First-principles data

| Formula | Space group | Case | Theory | Remark | Magnetic moment [μB/atom] | expt. |
|---|---|---|---|---|---|---|
| MnPt | Pmma | - | AM05+SOC | - | 0.00 | - |
| Ti2FeSn3 | Cmmm | - | PBEsol | not the ground state | 0.17 | - |
| Mn2CoB2 | Cmmm | - | PBEsol | - | 0.96 | - |
| FeRhCoSi | F-43m | uniaxially strained by +2% along [001], zero transverse strain | r2SCAN | - | 1.41 | - |
| NiSiO3 | R-3 | uniaxial strain ∥ [0001]: -1.5% | PBEsol | - | 0.40 | - |
| NbCr2Si | Ama2 | lattice parameters set to Ta2NbSi values | AM05 | - | 0.00 | - |
| alpha-FeF3 | - | - | LAK | not the ground state | 1.25 | - |
| MgMo2Se4 | Fd-3m | - | HSE06 | not the ground state | 0.86 | - |
| Mn2RuC6P6 | P-31m | - | PBEsol | not the ground state | 0.66 | - |
| Mo2Co3Pt | P-6m2 | - | HSE06 | - | 1.06 | - |
| Fe2Co3Ge | P-3m1 | uniaxial strain ∥ [0001]: -2% | r2SCAN+rVV10 | - | 1.82 | - |
| Li2MnSnSe4 | I-4 | - | TASK | - | 0.00 | - |
| CaFeO2 | P4/mmm | - | OFR2 | - | 0.74 | - |
| TiNiGe | P-6m2 | lattice parameters set to TiIrGe values | MS-B86bl | doubtful | 0.04 | - |
| MnRh | Pm-3m | (110) biaxial strain, ε = +2.4% | r2SCAN | - | 2.10 | - |
| MnRu2Bi | Fm-3m | - | LDA | - | 1.01 | - |
| TiAg | Pmma | (010) biaxial strain, ε = -2.4% | HSE03 | - | 0.75 | - |
| VFeF6 | R-3 | - | MS-PBEl | - | 0.38 | - |
| Gd3ScO | Pm-3m | (001) biaxial strain, ε = -2.4% | r2SCAN | not the ground state | 4.84 | - |
| MnCo2Al | Fm-3m | +1.6% biaxial strain in the (001) plane, other dimensions held | PBEsol | - | 1.01 | unstrained MnCo2Al (Fm-3m): saturation moment per atom 1.018 μB |
| ErInCu4 | F-43m | on the lattice of ErAuCu4 | WC | - | 0.44 | - |
| LaCoNiAs2 | I-4m2 | - | optB86b-vdW | - | 0.13 | - |
| Cr6Al2GaC3 | C2/m | - | HSE06 | - | 1.41 | - |
| LiFeO3 | R-3 | - | r2SCAN | - | 0.00 | - |